Task: estimate the DD-r²SCANH result for orthorhombic Li1 Na2 O4 P1 (space group Cmc2$_{1}$).
Answer: DD-r2SCANH minimum direct gap minus fundamental gap 0.03 eV

In experiments on FeVO4 (P-1), the ordered moment is 4.51 μB (for Fe, the largest of three sites, along the ellipse's major axis, at 2 K, by neutron diffraction).
Task: estimate the r²SCAN+U result for tetragonal iron vanadate (space group I4/mmm).
Answer: highest magnetic moment on any atom 3.84 μ_B, μ$_{0M}$ 0.00 T and magnetic energy difference ΔE = E$_{other}$ − E$_{FM}$ (lowest-energy other order) -218 meV per magnetic atom

Q: What does r²SCAN+rVV10 give for tetragonal Ag1 Fe1 K1 Te2 (space group I$\bar{4}$m2)?
A: The theoretical density is 5.35 g/cm3, the signed distance to the hull of all other phases (positive above) is 83 meV per atom and the atomisation energy per atom is 3.22 eV atom⁻¹.

Task: estimate the DFT (r2SCAN) result for MnVReO7 (space group R3).
Answer: highest magnetic moment on any atom 3.90 μ_B, μ$_{0M}$ 0.00 T and magnetic energy difference ΔE = E$_{other}$ − E$_{FM}$ (lowest-energy other order) -10 meV per magnetic atom

Q: What does hybrid DFT (HSE06) give for CaAl2Si2-type BaCd$_{2}$As$_{2}$ (space group P$\bar{3}$m1)?
A: The E$_{f}$ is -0.8 eV atom⁻¹.

Task: estimate the HSE06 with spin-orbit coupling result for monoclinic Ba1 Bi2 Cs2 Sr1 (space group P2$_{1}$/m).
Answer: calculated energy gap 1.1 eV

Task: estimate the DFT (r2SCAN) result for tetragonal Ba1 O7 Sr2 Ti2 (space group I4/mmm) (no spin).
Answer: volume 13 Å3/atom

Experimentally, GaPO4 (C2221) has a density of 3.26 g/cm³ (orthorhombic (pseudotetragonal), metastable modification, X-ray density).
Q: What does DFT (r2SCAN) give for GaPO4 (space group C2221)?
A: The theoretical density is 3.27 g/cm3, the signed distance to the hull of all other phases (positive above) is 8 meV per atom and the atomisation energy per atom is 5.24 eV atom⁻¹.

Q: What does DFT-PBE give for tetragonal La1 P2 Rh2 (space group I4/mmm)?
A: The E$_{f}$ is -1.1 eV atom⁻¹.

Q: What does hybrid DFT (HSE06) give for orthorhombic Br3 Cr1 K1 (space group Pnma)?
A: The calculated E$_{g}$^dir is 2.43 eV and the theoretical density is 3.63 g/cm3.

Q: What does hybrid DFT (HSE06) give for LiAlSi3O8 (space group P-4)?
A: The calculated E$_{g}$^dir is 7.45 eV.

Experiment gives Be2C (Fm-3m) a refractive index of 2.635.
Q: What does r²SCAN, of the electrons alone, at long wavelengths give for Be2C (space group Fm-3m)?
A: The n is 2.562 and the Δn is 0.000.

Q: What does DFT (r2SCAN) give for orthorhombic Cs1 Cu2 F7 (space group Cmmm)?
A: The volume is 14 Å3/atom.

Task: estimate the DFT (r2SCAN) result for anti-Th3P4-type Sm$_{4}$Bi$_{3}$.
Answer: volume 31 Å3/atom

Task: estimate the DFT (r2SCAN) result for LiGd2ZnAl2 (space group C2/m).
Answer: E$_{f}$ -0.4 eV atom⁻¹

Q: What does DFT (r2SCAN) give for orthorhombic As1 Cd1 Na1 (space group Pnma)?
A: The energy liberated on incorporation of O$_{2}$ is 5.66 eV per molecule and the O$_{2}$ mass uptake (step 1) is 5.7 %.

Q: What does r²SCAN+D4 give for triclinic F7 Nb1 O1 Se1 (space group P1)?
A: The volume is 15 Å3/atom.

Q: What does r²SCAN+rVV10 give for tetragonal As1 Na1 Rh1 (space group P4/nmm)?
A: The volume is 19 Å3/atom.

Q: What does DFT (r2SCAN) give for tetragonal Mn1 O6 Ru1 Sr2 (space group P4/mmm)?
A: The volume is 12 Å3/atom.

Task: estimate the DFT (r2SCAN) result for rhombohedral Au3 Ca2 Zn14 (space group R3m).
Answer: E$_{f}$ -0.3 eV atom⁻¹

Task: estimate the DFT (r2SCAN) result for tetragonal Cr1 S3 Sr2 (space group P4/nmm).
Answer: theoretical density 3.62 g/cm3, signed distance to the hull of all other phases (positive above) 95 meV per atom and atomisation energy per atom 4.50 eV atom⁻¹

Q: What does hybrid DFT (HSE06) give for trigonal Cl2 I2 Mn1 Ti1 (space group P$\bar{3}$m1)?
A: The E$_{f}$ is -1.3 eV atom⁻¹.

Task: estimate the r²SCAN+rVV10 result for PtSnBr6 (space group R3).
Answer: magnetic moment per atom 0.0 Bohr magnetons per atom

Task: estimate the r²SCAN+rVV10 result for trigonal I1 Os1 Y1 (space group P$\bar{3}$m1).
Answer: E$_{f}$ -0.9 eV atom⁻¹